Simulation summary

orthorhombic NiLaH₄ (Cmcm); r²SCAN; formation enthalpy -0.55 eV atom⁻¹
orthorhombic YSiCl (Cmcm); r2SCAN+rVV10; formation enthalpy -1.48 eV atom⁻¹
BaCeO3 (Pnma); r²SCAN; formation enthalpy -3.43 eV atom⁻¹ [measured: formation enthalpy = -1690 kJ/mol (298.15 K, solution calorimetry in HCl + KI)]
orthorhombic strontium zinc oxide (Pnma); r²SCAN; formation enthalpy -2.32 eV atom⁻¹
tetragonal NiThSbN (P4/nmm); r²SCAN; formation enthalpy -1.15 eV atom⁻¹
cubic OsNb (Pm3̄m); PBE; formation enthalpy -0.11 eV atom⁻¹
PbCl2-type thoria; HSE06; formation enthalpy -3.89 eV atom⁻¹ [measured: ThO2 (Fm-3m): formation enthalpy = -1226 kJ/mol (298 K)]
tetragonal SnPtIrP (I4mm); r²SCAN; formation enthalpy -0.27 eV atom⁻¹